First-principles data

scheelite thorium germanate was studied in r2SCAN+D3(BJ)-ATM, where its calculated band gap equals 4.91 eV.
KSbSe$_{2}$ (001) (No. 13) (6.3 Å film) was studied in r²SCAN, where its calculated band gap equals 1.32 eV.
A (110) film of InP (about 8 Å thick, with N for the outermost P) was studied in GGA-PBE, where its calculated band gap equals 0.25 eV.
Within PBE+D3(BJ), zinc germanate (110) (No. 122) (12.6 Å film) is found to have a calculated band gap of 2.06 eV. As measured, bulk Zn2GeO4 (R-3) has a band gap of 4.68 eV.
Within PBE0@PBE, SnSSe (C2/m) is found to have a calculated band gap of 2.31 eV. In experiments on SnSSe (alloy, P-3m1), the band gap is 1.59 eV (nanostructure, diffuse reflectance).
Within HSE, rock-salt tin monoselenide (No. 225) (remark: doubtful: the k-points may have missed a band edge, or a crossing of bands) is found to have a calculated band gap of 0.23 eV. As measured, SnSe (Pnma) has a band gap of 0.9 eV (approximate).
Within HSE06@PBE, an isolated sheet of MoWO$_{6}$ (No. 26) (2 layers) is found to have a calculated band gap of 2.23 eV.
Within SCAN, SnGe2Si5 (Cm) is found to have a calculated band gap of 0.52 eV.
Within GGA-PBEsol, lanthanum lutetium oxide (No. 156) is found to have a calculated band gap of 4.14 eV. Measurements on LaLuO3 (Pnma) find an optical gap of 5.6 eV (at an unstated temperature, on a single crystal).
Within DFT-LDA, AgTi$_{2}$ (110) (No. 139) (8.1 Å film) is found to have a calculated band gap of 0.00 eV.
Within PBE+D3(BJ), Sn$_{3}$S$_{4}$Te$_{2}$ (No. 156) is found to have a calculated band gap of 0.00 eV.
The (11-20) surface of Cd2ZnS2Se (P3m1) (4.1 Å film) was studied in HSE06@PBE, where its calculated band gap equals 3.08 eV.
Within GGA-PBE, the (11-20) surface of CdHgSTe (P3m1) (8.9 Å film) is found to have a calculated band gap of 1.07 eV.
MoZr$_{2}$HfC$_{4}$ (No. 8) was studied in GGA-PBE, where its calculated band gap equals 0.00 eV.
YAlIn2N4 (Cmmm) was studied in HSE, where its calculated band gap equals 1.28 eV.
scheelite-type calcium tungsten oxide (001) (5.8 Å film) was studied in HSE06@PBE, where its calculated band gap equals 6.09 eV.
Sb$_{4}$Se$_{3}$Te$_{3}$ (No. 12) was studied in GGA-PBE, where its calculated band gap equals 0.21 eV. Experiment gives Sb2Se1.5Te1.5 (alloy) an optical gap of 0.09 eV (optical properties).
Within DFT-LDA, ditantalum nitride (110) (No. 141) (4.6 Å film) is found to have a calculated band gap of 0.00 eV. In experiments on bulk Ta2N (hexagonal, P63/mmc), the band gap is 0 eV (metallic, no gap).
Al$_{2}$Tl$_{2}$SSe$_{3}$ (No. 156) was studied in HSE06@PBE, where its calculated band gap equals 1.24 eV.
Within GGA-PBE, a (100) surface slab of Ti$_{2}$CaSrO$_{6}$ (about 8 Å thick) is found to have a calculated band gap of 2.43 eV.
B2 cesium iodide (110) (15.9 Å film) was studied in HSE, where its calculated band gap equals 4.43 eV. In experiments on bulk CsI (Pm-3m), the band gap is 6.4 eV.
Ti$_{4}$CN$_{3}$ (110) (No. 123) (10.6 Å film) was studied in GGA-PBEsol, where its calculated band gap equals 0.00 eV.
AlGaS$_{3}$ (010) (No. 8) (7.2 Å film) was studied in GGA-PBEsol, where its calculated band gap equals 1.40 eV.
Within HSEsol, AlGaSbAs (No. 160) is found to have a calculated band gap of 1.05 eV.
Within HSE06@PBE, the (11-20) surface of MgZnO2 (R3m) (6.5 Å film) is found to have a calculated band gap of 3.70 eV. In the lab, Mg0.5Zn0.5O (alloy) shows a band gap of 4.5 eV (film).
Within HSE06@PBE, cubic gallium(III) arsenide (110) (12.2 Å film) is found to have a calculated band gap of 1.41 eV. When bulk GaAs (F-43m) is measured, the band gap is 1.4 eV (300 K).
orthorhombic strontium hafnate (001) (No. 62) (8.6 Å film) was studied in r²SCAN, where its calculated band gap equals 4.08 eV. In experiments on SrHfO3 (Pnma), the band gap is 6.1 eV (film, spectroscopic ellipsometry).
Ge$_{2}$PBr (No. 31) was studied in rSCAN, where its calculated band gap equals 1.28 eV.
thallium lead iodide (No. 63) was studied in HSE06@PBE, where its calculated band gap equals 2.76 eV. Experiment gives it a band gap of 2.3 eV (indirect).
Within GGA-PBE, the (11-20) surface of SrAs2O6 (P-31m) (7.4 Å film) is found to have a calculated band gap of 2.38 eV.
W$_{3}$V$_{2}$TiN$_{6}$ (No. 44) was studied in r²SCAN, where its calculated band gap equals 0.00 eV.
Co$_{2}$PBr (11-20) (No. 187) (4.8 Å film) was studied in GGA-PBEsol, where its calculated band gap equals 0.00 eV.